Formula & Symmetry & Case & lab value & Method & Remark & Result \\
\hline
Cs2RbYF6 & Fm-3m & - & - & rev-vdW-DF2 & doubtful & hole effective mass (harmonic mean over directions) 1.502 m_0 \\
Fe2PtNi & P4mm & +3% uniaxial strain along [001], other dimensions held & - & MACE-MPA-0 (machine-learned potential) & - & energy difference ΔE with respect to the unstrained lattice 11.46 meV per atom; uniaxial stress σ (positive in tension) 8.953 GPa \\
TaNbO5 & Pm & +1% uniaxial strain along [001] & - & PET-OMat-S (machine-learned potential) & - & V/N 14.3 Å^3/atom \\
LuAuSn & F-43m & +1.6% uniaxial strain along [001], other dimensions held & - & PBE+D3(BJ) & - & density of states within about 0.2 eV of the Fermi energy 0.081 states/eV per atom \\
Cd5HgS3Te3 & P3m1 & +2% biaxial strain in the (11-20) plane, other dimensions held & - & r2SCAN & - & theoretical Eg 0.00 eV \\
rock-salt PbTe & Fm-3m & at 6 GPa & PbTe (Fm-3m) at ambient pressure: volume 33.60 Å³/atom (diffraction) & RPBE & - & V/N 32.2 Å^3/atom \\
NiCO3 & R-3c & +1% biaxial strain in the (0001) plane, other dimensions held & - & PBEsol & - & magnetic moment 0.00 μB/atom \\
YAl3O6 & R3 & +0.8% uniaxial strain along [0001] & - & PBEsol & doubtful & hole effective mass (harmonic mean over directions) 2.128 m_0 \\